Computed values

ZnMgAsF (space group P3m1), at 6 GPa | HSE06@PBE | computed electronic band gap: 1.45 eV
6H-ZnS (space group P63mc), -0.8% biaxial strain in the (0001) plane | HSE06@PBE | computed electronic band gap: 3.44 eV; vs experimental value: unstrained ZnS (6H, P63mc): band gap = 3.84 eV
InAlPSb (space group Pmm2) | HSE06@PBE | computed electronic band gap: 0.84 eV
Na3Hg (space group I4/mmm) | GGA-PBEsol | computed electronic band gap: 0.00 eV
WPdGe (space group P-62m) | r2SCAN+rVV10 | computed electronic band gap: 0.00 eV
Ge3SiO8 (space group C2), +3% uniaxial strain along [100], other dimensions held | HSE06@PBE | computed electronic band gap: 5.45 eV
WTaS2Se2 (space group P-6m2), ε_biax = -1.5% in the (0001) plane | optB88-vdW | computed electronic band gap: 0.00 eV
AgAu (space group P63/mmc) | GGA-PBE | computed electronic band gap: 0.00 eV
WTiCo2O8 (space group Amm2), using the Co2ZrWO8 cell parameters | HSE | computed electronic band gap: 2.55 eV
CdI2, free-standing 2D crystal | HSE | computed electronic band gap: 3.51 eV
Sn2SiS4 (space group P21/c) | rev-vdW-DF2 | computed electronic band gap: 1.82 eV; vs experimental value: band gap = 2.0 eV (monoclinic)
GaIn2P3 (space group Imm2), [100] axis strained uniaxially by -0.75% | GW (G0W0@PBEsol) | computed electronic band gap: 1.66 eV
AlY2InN4 (space group P3m1) | WC | computed electronic band gap: 1.14 eV
Na2Si2O5 (space group Ccc2) | GGA-PBE | computed electronic band gap: 4.36 eV
AlScN2 (space group C2/m), ε_biax = +2% in the (001) plane | HSE | computed electronic band gap: 1.84 eV
LaYO3 (space group P3m1) | HSE | computed electronic band gap: 5.58 eV
B1 CsI | LAK | computed electronic band gap: 4.22 eV; vs experimental value: CsI (B2 (CsCl type), Pm-3m): band gap = 6.4 eV (at zero pressure)
rhombohedral YOF (space group R-3m), started as R-3m | WC | computed electronic band gap: 4.93 eV; vs experimental value: band gap = 7.2 eV (powder)
ilmenite-type TaLiO3 (space group R-3) | HSE06@PBE | computed electronic band gap: 6.22 eV; vs experimental value: TaLiO3 (R3c): band gap = 4.6 eV
diamond (C), ε_biax = -3% in the (001) plane | GW (G0W0@PBE) | computed electronic band gap: 5.18 eV; vs experimental value: unstrained C (diamond, Fd-3m): band gap = 5.5 eV (300 K)
NbTiSi4 (space group C2/m), +0.75% biaxial strain in the (001) plane | GGA-PBEsol | computed electronic band gap: 0.00 eV
PbSn2In3Li2 (space group Pmmm) | WC | computed electronic band gap: 0.00 eV
Al2Ga2AsP3 (space group Fmm2), ε = +2% along [010], all other strain components zero | PBE+D4 | computed electronic band gap: 1.36 eV
Sn3CaSe2S2 (space group P4/mmm), +2% biaxial strain parallel to (001), zero out-of-plane strain | LDA | computed electronic band gap: 0.00 eV
CsCl-type PdMg (space group Pm-3m) | LAK | computed electronic band gap: 0.00 eV
AlBi2ScO6 (space group R3) | GGA-PBE | computed electronic band gap: 2.95 eV
MoWSe3Te (space group P3m1) | PBE+D3(BJ) | computed electronic band gap: 0.64 eV
MoTaS2Se2 (space group P-6m2), ε_biax = +3% in the (0001) plane | r2SCAN+rVV10 | computed electronic band gap: 0.00 eV
hexagonal La2O2S, strained +4.5% in shear between [11-20] and [1-100] | HSE06@PBE | computed electronic band gap: 4.34 eV
Al2YScO6 (space group I-42m) | GW (G0W0@PBE) | computed electronic band gap: 5.10 eV
AlInPAs (space group Pmm2), ε_biax = -1.5% in the (001) plane | PBE0@PBE | computed electronic band gap: 2.30 eV
Hg-1223 (Cu3Ca2Ba2HgO8), +1% biaxial strain parallel to (001), zero out-of-plane strain | PBE+D3 | computed electronic band gap: 0.00 eV